Computed values

DFT (r2SCAN) run on UCu4Si2 (space group Cmmm) finished: volume = 14.6 Å³/atom
HSEsol run on PbMg8Hg8Zn15Se32 (space group P-4) finished: calculated band gap = 1.26 eV
r²SCAN+D4 run on GaAl7C32N16H32Br24 (space group C2) finished: density = 2.71 g/cm³, energy above competing phases = 202 meV/atom
RPBE run on CoNiGa2 (space group P4/mmm), (102) facet finished: adsorption energy of H by RPBE = -0.16 eV, adsorption energy of O by RPBE = 0.44 eV, adsorption energy of H less that of O by RPBE = -0.60 eV
r²SCAN, against HSE06's band edges run on Bi2O2S (space group Pnnm), P on Bi's site finished: defect's deepest level, from the nearer band edge = 0.40 eV
DFT (PBEsol) run on Ni5Ir (space group C2/m) finished: density = 12.14 g/cm³, energy above competing phases = 33 meV/atom, states at Fermi level = 1.87 per eV per atom
hybrid DFT (HSE06) run on gamma-GaSe finished: calculated band gap = 1.60 eV; vs lab value: band gap = 2.1 eV (Photoluminescence)
DFT (r2SCAN) run on LiMgBN2 (space group I-4m2) finished: energy of formation = -1.09 eV/atom
r²SCAN+rVV10 run on ZrTeSe (space group P3m1) finished: density = 5.81 g/cm³, energy above competing phases = 3 meV/atom, cohesive energy = 5.04 eV/atom
MS2 run on PdCu3Ga8 (space group Pm-3m) finished: net moment = 0.00 μB/atom
DFT (r2SCAN) run on Tl2GeO3 (space group Cmc21) finished: shear modulus = 14 GPa, Young's modulus = 33 GPa
DFT (r2SCAN) run on Zr3Rh4Ga8 (space group Fm-3m) finished: net moment = 0.00 μB/atom
DFT (PBEsol) run on CaCuAs2O7 (space group P21/c) finished: bulk modulus = 76 GPa
r²SCAN+rVV10 run on Bi2GeO5 (space group Cmc21) finished: volume = 14.3 Å³/atom; vs lab value: volume = 14.46 Å³/atom (diffraction)
DFT (r2SCAN) run on Zr2Au3Al4 (space group P21/c), no spin finished: energy of formation = -0.62 eV/atom
r²SCAN+rVV10 run on AgCuSnTe3 (space group P21/m) finished: net moment = 0.00 μB/atom
DFT (r2SCAN) run on CaCoTi(PO4)3 (space group R3c) finished: bulk modulus = 134 GPa
DFT (r2SCAN) run on CaNbO3 (space group Pnma), (001) facet finished: work function = 2.81 eV
DFT (r2SCAN) run on ScMnRh2 (space group P4/mmm) finished: volume = 15.2 Å³/atom
DFT (PBEsol) run on Hf3ZrN4 (space group P63/mmc) finished: energy of formation = -1.90 eV/atom
DFT (r2SCAN) run on pyrochlore Tl2Ir2O7, neutral missing oxygen atom finished: change of the net moment by a vacancy = -2.93 μB
r²SCAN+rVV10 run on Ni2CrTe3 (space group P21/m) finished: energy of formation = -0.24 eV/atom
BEEF-vdW run on Fe5Al6 (space group I4/mmm) finished: volume = 12.3 Å³/atom
r²SCAN+rVV10 run on kesterite-type Ag2ZnGeSe4, (100) facet finished: surface energy = 0.55 J/m2